First-principles data

K2Ce(PO4)2 (space group I41/amd) was studied in rVV10, where its formation energy equals -2.67 eV atom⁻¹.
L12 PdAu3 was studied in MACE-MPA-0 (a learned potential that was trained on PBE), at its own relaxed structure and not DFT's, where its formation energy equals -0.08 eV atom⁻¹. Experiment gives PdAu3 (alloy, Fm-3m) a formation enthalpy of -32 kJ/mol (298 K, direct reaction calorimetry).